Sc2MnFeSi2 [P-4m2] by SevenNet-l3i5 (machine-learned potential) → lowest optical phonon at the zone centre (negative if imaginary) 110.5 cm⁻¹
tetragonal Au$_3$BrCl$_2$ [I4/mmm, #139] by PBE → lowest optical phonon at the zone centre (negative if imaginary) 16.25 cm⁻¹
tetragonal GeO$_4$Sn [I-4, #82], same cell size and shape as SnSiO$_4$ by PBE → lowest optical phonon at the zone centre (negative if imaginary) 125.3 cm⁻¹, mean electronic relative permittivity 2.994, long-wavelength refractive index (mean over directions) 1.730, birefringence (extraordinary less ordinary index) 0.024
In4Se3S [Pm-3m] by r²SCAN → lowest optical phonon at the zone centre (negative if imaginary) 22.26 cm⁻¹
SnSiC2 [P-4m2], on the lattice of GeSiC2 by PBE → lowest optical phonon at the zone centre (negative if imaginary) 244.3 cm⁻¹
orthorhombic Ba$_2$O$_6$SnTi [Pmm2, #25] by SevenNet-l3i5 (machine-learned potential) → lowest optical phonon at the zone centre (negative if imaginary) -233.0 cm⁻¹
CuAu-ordered Ga2SbAs [P-4m2], +2.25% biaxial strain in the (100) plane, other dimensions held by r²SCAN → lowest optical phonon at the zone centre (negative if imaginary) 70.63 cm⁻¹
rhombohedral GeSi$_3$ [R3m, #160], pressurized to 1 GPa by PBEsol → lowest optical phonon at the zone centre (negative if imaginary) 86.57 cm⁻¹
tetragonal perovskite O$_3$PbTi by revPBE+U → lowest optical phonon at the zone centre (negative if imaginary) 90.94 cm⁻¹, mean electronic relative permittivity 5.535, long-wavelength refractive index (mean over directions) 2.353, birefringence (extraordinary less ordinary index) 0.015; vs expt.: electronic permittivity = 6.25, refractive index = 2.668 (ceramic, at 633 nm, 300 K, ellipsometry)
cubic FeIrMn$_6$N$_2$ [Fm-3m, #225] by SevenNet-l3i5 (machine-learned potential) → lowest optical phonon at the zone centre (negative if imaginary) -37.66 cm⁻¹
tetragonal Pt$_2$Si$_2$Th [I4/mmm, #139] by PBEsol → lowest optical phonon at the zone centre (negative if imaginary) 42.74 cm⁻¹
rhombohedral BiSbSe$_3$ [R3m, #160] by PET-OMAD-S+D3(BJ) (machine-learned potential) → lowest optical phonon at the zone centre (negative if imaginary) 52.08 cm⁻¹
Li2TaOsO6 [R3] by MACE-MPA-0 (machine-learned potential) → lowest optical phonon at the zone centre (negative if imaginary) 144.6 cm⁻¹
rhombohedral Ag$_2$Cu$_8$TaY [R3m, #160] by SevenNet-l3i5 (machine-learned potential) → lowest optical phonon at the zone centre (negative if imaginary) 52.11 cm⁻¹
trigonal Cd$_2$MgO$_4$Zn [P3m1, #156] by MACE-MPA-0 (machine-learned potential) → lowest optical phonon at the zone centre (negative if imaginary) 37.59 cm⁻¹
BaSrTi2O6 [Cm], +4.5% biaxial strain in the (001) plane by PBEsol → lowest optical phonon at the zone centre (negative if imaginary) 73.36 cm⁻¹, mean electronic relative permittivity 5.414, long-wavelength refractive index (mean over directions) 2.327; vs expt.: Ba0.5Sr0.5TiO3 (alloy, Pm-3m): electronic permittivity = 5.48 (298 K, square of refractive index, film deposited at 50% OMR, refractive index squared), refractive index = 2.37 (film, at 600 nm, 298 K)
InAl3O6 [Cm] by SevenNet-0 (machine-learned potential) → lowest optical phonon at the zone centre (negative if imaginary) 116.1 cm⁻¹
ScYN2 [P4/mmm] by r²SCAN → lowest optical phonon at the zone centre (negative if imaginary) -114.2 cm⁻¹
hexagonal AlCNbTi [P-6m2, #187], uniaxially strained by +3% along [0001] by PBEsol → lowest optical phonon at the zone centre (negative if imaginary) 83.13 cm⁻¹
monoclinic Cd$_2$HgMgS$_4$ [Cm, #8] by SevenNet-l3i5+D3(BJ) (machine-learned potential) → lowest optical phonon at the zone centre (negative if imaginary) 27.39 cm⁻¹
cubic O$_4$SiSn [F-43m, #216] by PBEsol → lowest optical phonon at the zone centre (negative if imaginary) -117.5 cm⁻¹
monoclinic In$_3$Sn [C2/m, #12] by PET-OMAD-S (machine-learned potential) (remark: doubtful) → lowest optical phonon at the zone centre (negative if imaginary) 26.71 cm⁻¹
rock-salt CSi, uniaxially strained by +3.6% along [111] by GFN1-xTB (tight binding) → lowest optical phonon at the zone centre (negative if imaginary) 207.0 cm⁻¹
trigonal Cd$_2$HgS$_2$Se [P3m1, #156], biaxially strained by -0.8% in the (0001) plane by PBE → lowest optical phonon at the zone centre (negative if imaginary) 25.64 cm⁻¹
HfSSe [P3m1], -3% biaxial strain in the (0001) plane by PBE+D3(BJ) → lowest optical phonon at the zone centre (negative if imaginary) 107.5 cm⁻¹
rhombohedral FeInO$_3$ [R32, #155] by SevenNet-0 (machine-learned potential) → lowest optical phonon at the zone centre (negative if imaginary) 122.0 cm⁻¹
trigonal MoN$_2$W [P3m1, #156], uniaxially strained by +2.25% along [0001] by MACE-MPA-0 (machine-learned potential) → lowest optical phonon at the zone centre (negative if imaginary) 83.71 cm⁻¹
tetragonal Ge$_3$Si [P-4m2, #115], uniaxially strained by +1.5% along [100] by PET-OMat-S (machine-learned potential) → lowest optical phonon at the zone centre (negative if imaginary) 88.41 cm⁻¹
orthorhombic Si$_4$TiW [Amm2, #38] by MACE-MPA-0 (machine-learned potential) (remark: doubtful: it relaxed to a cell whose proportions differ from the given one's by over 8%) → lowest optical phonon at the zone centre (negative if imaginary) 95.57 cm⁻¹
tetragonal AlGa$_3$N$_8$Y$_4$ [P-4, #81] by PET-MAD-S 1.6 (machine-learned potential) → lowest optical phonon at the zone centre (negative if imaginary) 122.4 cm⁻¹
orthorhombic Na$_2$NbO$_6$Ta [Amm2, #38] by revPBE → lowest optical phonon at the zone centre (negative if imaginary) 52.05 cm⁻¹
cubic CoS$_3$Y [Pm-3m, #221] by PET-OMat-S (machine-learned potential) → lowest optical phonon at the zone centre (negative if imaginary) -194.7 cm⁻¹